Simulation summary

[PET-OMat-S (machine-learned potential)] tetragonal Cu1 In2 O4 (space group I4/mmm, No. 139): V/N = 11.9 Å³ per atom [lab value: volume = 13.51 Å³/atom (diffraction)]
[r2SCAN+D3(BJ)] triclinic C16H11BrO (space group P1, No. 1): V/N = 10.2 Å³ per atom
[DFT (r2SCAN)] AlB2-type ScB2: V/N = 10.1 Å³ per atom [lab value: volume = 10.08 Å³/atom (diffraction)]
[DFT-PBEsol] tetragonal Ca1 Sn2 Zn2 (space group I4/mmm, No. 139): V/N = 23.2 Å³ per atom